Computed values

compound  symmetry  system  theory  remark  highest-frequency Γ mode without LO–TO splitting [1/cm]  measured
Ba3SeTe2  Immm  -  rev-vdW-DF2  without LO-TO splitting  114  -
MnRu2Bi  Fm-3m  on the lattice of MnRu2Sb  DFT (PBEsol)  without LO-TO splitting  233  -
TiAgScS₄  Imma  -  PET-OMAD-S (machine-learned potential)  without LO-TO splitting  379  -
HgBeS₂  Cm  +0.75% biaxial strain parallel to (001)  DFT (PBEsol)  without LO-TO splitting  549  -
SnCuRhHf  F4̄3m  -  r2SCAN meta-GGA  without LO-TO splitting  165  -
anatase (TiO₂)  -  +0.75% axial strain in the [100] direction  r2SCAN meta-GGA  without LO-TO splitting  629  unstrained TiO2 (anatase, I41/amd): highest zone-centre phonon 639 cm⁻¹ (powder, Raman)
Zn₂SbN₃  Cmc2₁  fixed Zn₂PN₃ cell  r2SCAN meta-GGA  without LO-TO splitting  879  -
Si₄C₃Ge  P4̄3m  at 1.5 GPa  DFT (PBEsol)  without LO-TO splitting  657  -
Cd₄S₂SeTe  R3m  +1.5% axial strain in the [11̄00] direction  Stillinger-Weber (force field)  without LO-TO splitting  360  -
Pt₂Co₃Al  P2/m  fixed FeCo₃Pt₂ cell  DFT (PBEsol)  without LO-TO splitting  356  -
PdAl  Pmmn  on the lattice of NiAl  DFT (PBEsol)  without LO-TO splitting  438  -
TiRh4  I4/mmm  -  r2SCAN meta-GGA  without LO-TO splitting  232  -
Rb2AsOF5  I4mm  +1% biaxial strain in the (110) plane, other dimensions held  DFT (PBEsol)  without LO-TO splitting  843  -
KCdSbCl6  P312  -  optPBE-vdW  without LO-TO splitting  240  -
Hg₂SeTe  R3m  -  r2SCAN meta-GGA  without LO-TO splitting  167  -
HfCdN₂  P3m1  -  HISS  without LO-TO splitting  701  -
Ga4AlP2As3  R3m  +3% biaxial strain in the (0001) plane  GFN1-xTB (tight binding)  without LO-TO splitting  345  -
Ru₃Zr₅  P4/mmm  fixed Ti₅Ru₃ cell  r2SCAN meta-GGA  without LO-TO splitting  308  -
Al₅As₃Sb₂  R3m  fixed Ga₅As₃Sb₂ cell  PET-MAD-S 1.6+D3(BJ) (machine-learned potential)  without LO-TO splitting  382  -
CsCl-type VFe  -  -1% biaxial strain parallel to (001)  DFT-LDA  without LO-TO splitting  198  -
AlN  Fm3̄m  -2% biaxial strain parallel to (110)  DFT (PBEsol)  without LO-TO splitting  547  AlN (F-43m): highest zone-centre phonon 646 cm⁻¹ (film, infrared spectroscopic ellipsometry)
HgMgGe₂As₄  I4̄  -1.2% axial strain in the [001] direction  r2SCAN meta-GGA  without LO-TO splitting  297  -
Al₄RhNi₂Co  Pmmm  -  HSE06 hybrid DFT  without LO-TO splitting  418  -
VSr₃AsO₈  R3m  -  r2SCAN+D3(BJ)-ATM  without LO-TO splitting  902  -
Zr₄Hf  Immm  +1% biaxial strain parallel to (010)  r2SCAN meta-GGA  without LO-TO splitting  165  -
YB₂  I4/mmm  -  HSE03  without LO-TO splitting  1127  -
BiZnI  Cmcm  -1.6% axial strain in the [001] direction  rVV10  without LO-TO splitting  174  -
Al₃V₂  C2/m  -  DFT (PBEsol)  without LO-TO splitting  370  -
AlBAs₂  R3m  at 15 GPa  CHGNet 0.3.0 (machine-learned potential)  without LO-TO splitting  633  -
ZnMg₃Se₄  R3̄m  at 10 GPa  DFT (PBEsol)  without LO-TO splitting  368  -
Ga₄P₃As  P3m1  -0.5% biaxial strain parallel to (112̄0)  DFT (PBEsol)  without LO-TO splitting  378  -
Al₂Ga₄NSb₅  P3m1  -  DFT (PBEsol)  without LO-TO splitting  575  -